Computed values

Within r2SCAN+D3(BJ), C8H6N2O2Te4 [P-1] (at a pressure of 8 GPa) is found to have a cell length a of 3.605 Å, a unit-cell parameter b of 6.433 Å, a lattice constant c of 11.10 Å, a volumetric mass density of 4.574 g/cm³, a mean distance to the closest neighbouring atom of 1.367 Å and a minimum first-shell coordination distance d_min of H of 1.084 Å.
Within DFT-r2SCAN, Rb3KCa2Pb2 [Pm] (+1% biaxial strain in the (100) plane) is found to have a cell length a of 7.437 Å, a unit-cell parameter b of 7.578 Å, a lattice constant c of 7.665 Å, a volumetric mass density of 3.109 g/cm³, a mean distance to the closest neighbouring atom of 3.540 Å and a minimum first-shell coordination distance d_min of Rb of 3.937 Å.
Within DFT-r2SCAN, ordered CoSi0.5Ge0.5 [Cm] ([001] axis strained uniaxially by +1.6%) is found to have a cell length a of 11.13 Å, a unit-cell parameter b of 3.666 Å, a lattice constant c of 4.908 Å, a volumetric mass density of 7.391 g/cm³, a mean distance to the closest neighbouring atom of 2.340 Å and a minimum first-shell coordination distance d_min of Si of 2.315 Å.
Experimentally, unstrained CuScO2 (P63/mmc) has a = 3.218, c = 11.405 Å (250 K, diffraction). Within DFT-HSE06, 2H-CuScO2 ([0001] axis strained uniaxially by +0.75%) is found to have a cell length a of 3.222 Å, a lattice constant c of 11.49 Å, a volumetric mass density of 4.519 g/cm³, a mean distance to the closest neighbouring atom of 1.916 Å, a minimum first-shell coordination distance d_min of Cu of 1.846 Å and a longest Cu–X distance (X = first-shell neighbor) of 1.846 Å.
the Nb-W-Mo compound NbW4Mo5 [P4/mmm] ([001] axis strained uniaxially by -1%) was studied in DFT-r2SCAN, where its cell length a equals 3.180 Å, its lattice constant c equals 15.72 Å, its volumetric mass density equals 13.66 g/cm³, its mean distance to the closest neighbouring atom equals 2.736 Å, its minimum first-shell coordination distance d_min of W equals 2.728 Å and its longest W–X distance (X = first-shell neighbor) equals 2.746 Å.
Experiment gives unstrained InTi3 (D0_19 (Ni3Sn type), P63/mmc) a = 5.92 Å (298 K, X-ray diffraction). Ni3Sn-type InTi3 (+1% (0001) biaxial strain) was studied in DFT-r2SCAN, where its cell length a equals 5.962 Å, its lattice constant c equals 4.746 Å, its volumetric mass density equals 5.876 g/cm³, its mean distance to the closest neighbouring atom equals 2.926 Å, its minimum first-shell coordination distance d_min of Ti equals 2.922 Å and its longest Ti–X distance (X = first-shell neighbor) equals 3.009 Å.
Measurements on ZnS (P63mc) find a = 3.814, c = 12.46 Å (4H). Measurements on ZnS (wurtzite, P63mc) find a density of 4.09 g/cm³ (natural mineral). 4H-zinc sulfide [P63mc] was studied in DFT-HSE06, where its cell length a equals 3.834 Å, its lattice constant c equals 12.54 Å, its volumetric mass density equals 4.053 g/cm³, its mean distance to the closest neighbouring atom equals 2.349 Å, its minimum first-shell coordination distance d_min of S equals 2.348 Å and its longest S–X distance (X = first-shell neighbor) equals 2.353 Å.
the Ta-Pd-Cu compound TaPd2Cu [I4/mmm] was studied in DFT-PBEsol, where its cell length a equals 3.845 Å, its lattice constant c equals 7.731 Å, its volumetric mass density equals 13.29 g/cm³ and its mean distance to the closest neighbouring atom equals 2.719 Å.
Experiment gives Pu2O3 (P-3m1) a = 3.841, c = 5.958 Å (β, hexagonal) and a density of 11.47 g/cm³ (β, theoretical (X-ray) density). Pu2O3 [P-3m1] was studied in DFT-PBEsol, where its cell length a equals 3.723 Å, its lattice constant c equals 5.834 Å, its volumetric mass density equals 12.71 g/cm³, its mean distance to the closest neighbouring atom equals 2.318 Å, its minimum first-shell coordination distance d_min of O equals 2.255 Å and its longest O–X distance (X = first-shell neighbor) equals 2.570 Å.
CoOF [P41212] (spins parallel) was studied in DFT-PBEsol, where its cell length a equals 4.387 Å, its lattice constant c equals 5.921 Å, its volumetric mass density equals 5.474 g/cm³ and its mean distance to the closest neighbouring atom equals 1.836 Å.
Within DFT-HSE06, Al4Ga3P6As [R3m] (+3.6% (0001) biaxial strain) is found to have a cell length a of 4.020 Å, a lattice constant c of 65.55 Å, a volumetric mass density of 3.139 g/cm³, a mean distance to the closest neighbouring atom of 2.381 Å, a minimum first-shell coordination distance d_min of As of 2.455 Å and a longest As–X distance (X = first-shell neighbor) of 2.461 Å.
WSSe [Pm] (+1.5% uniaxial strain along [001]) was studied in r2SCAN+D3(BJ), where its cell length a equals 5.592 Å, its unit-cell parameter b equals 3.231 Å, its lattice constant c equals 12.99 Å, its volumetric mass density equals 8.344 g/cm³, its mean distance to the closest neighbouring atom equals 2.446 Å and its minimum first-shell coordination distance d_min of S equals 2.398 Å.
Within DFT-PBEsol, PbMgSSe [P-6m2] (+1.6% (0001) biaxial strain) is found to have a cell length a of 3.982 Å, a lattice constant c of 13.70 Å, a volumetric mass density of 6.050 g/cm³, a mean distance to the closest neighbouring atom of 2.817 Å, a minimum first-shell coordination distance d_min of Se of 2.741 Å and a longest Se–X distance (X = first-shell neighbor) of 3.058 Å.
Within DFT-r2SCAN, Cd2Ge3O8 [C2/m] ([100] axis strained uniaxially by +2.4%) is found to have a cell length a of 11.16 Å, a unit-cell parameter b of 5.851 Å, a lattice constant c of 4.930 Å, a volumetric mass density of 6.302 g/cm³, a mean distance to the closest neighbouring atom of 1.937 Å and a minimum first-shell coordination distance d_min of O of 1.866 Å.
ordered GaP0.5As0.375Sb0.125 [P3m1] was studied in DFT-r2SCAN, where its cell length a equals 3.956 Å, its lattice constant c equals 26.15 Å, its volumetric mass density equals 4.817 g/cm³ and its mean distance to the closest neighbouring atom equals 2.403 Å.
Within DFT-r2SCAN, ZrRuSi [Pnma] is found to have a cell length a of 6.508 Å, a unit-cell parameter b of 4.094 Å, a lattice constant c of 7.260 Å, a volumetric mass density of 7.567 g/cm³, a mean distance to the closest neighbouring atom of 2.567 Å and a minimum first-shell coordination distance d_min of Ru of 2.433 Å.
Experimentally, unstrained TiCoGe (Fe2P type, P-62m) has a = 6.222, c = 3.728 Å. the titanium cobalt germanide TiCoGe [P-62m] ([0001] axis strained uniaxially by +0.8%) was studied in DFT-PBEsol, where its cell length a equals 6.070 Å, its lattice constant c equals 3.750 Å, its volumetric mass density equals 7.470 g/cm³, its mean distance to the closest neighbouring atom equals 2.438 Å, its minimum first-shell coordination distance d_min of Co equals 2.354 Å and its longest Co–X distance (X = first-shell neighbor) equals 2.957 Å.
the barium iron tin oxide Ba3Fe2SnO9 [P-3m1] was studied in DFT-r2SCAN, where its cell length a equals 5.666 Å, its lattice constant c equals 6.935 Å, its volumetric mass density equals 6.774 g/cm³ and its mean distance to the closest neighbouring atom equals 2.137 Å.
the vanadium tin telluride VSn4Te10 [P-3m1] was studied in rVV10, where its cell length a equals 4.263 Å, its lattice constant c equals 30.21 Å, its volumetric mass density equals 6.293 g/cm³, its mean distance to the closest neighbouring atom equals 3.014 Å, its minimum first-shell coordination distance d_min of V equals 2.833 Å and its longest V–X distance (X = first-shell neighbor) equals 2.833 Å.
Within HSE06+D3, ordered Hf0.5Zr0.5S1.75Se0.25 [P3m1] ([0001] axis strained uniaxially by -1%) is found to have a cell length a of 3.653 Å, a lattice constant c of 24.00 Å, a volumetric mass density of 5.046 g/cm³, a mean distance to the closest neighbouring atom of 2.554 Å, a minimum first-shell coordination distance d_min of Zr of 2.540 Å and a longest Zr–X distance (X = first-shell neighbor) of 2.671 Å.
Within r2SCAN+D3(BJ), FeF4 [I-42m] (remark: doubtful: two programs disagree under rVV10) is found to have a cell length a of 4.806 Å.
Ga3NP2 [P3m1] was studied in DFT-r2SCAN, where its cell length a equals 3.649 Å, its lattice constant c equals 8.955 Å, its volumetric mass density equals 4.585 g/cm³ and its mean distance to the closest neighbouring atom equals 2.158 Å.
InAl5Sb6 [Pm] (+0.5% biaxial strain in the (001) plane) was studied in DFT-PBEsol, where its cell length a equals 7.660 Å, its unit-cell parameter b equals 4.428 Å, its lattice constant c equals 10.74 Å, its volumetric mass density equals 4.468 g/cm³, its mean distance to the closest neighbouring atom equals 2.679 Å and its minimum first-shell coordination distance d_min of Sb equals 2.654 Å.
Within DFT-r2SCAN, Ru3CoAgAl4 [Fmm2] (+1.2% biaxial strain in the (001) plane) is found to have a cell length a of 4.457 Å, a unit-cell parameter b of 13.26 Å, a lattice constant c of 8.528 Å, a volumetric mass density of 7.618 g/cm³, a mean distance to the closest neighbouring atom of 2.549 Å and a minimum first-shell coordination distance d_min of Co of 2.575 Å.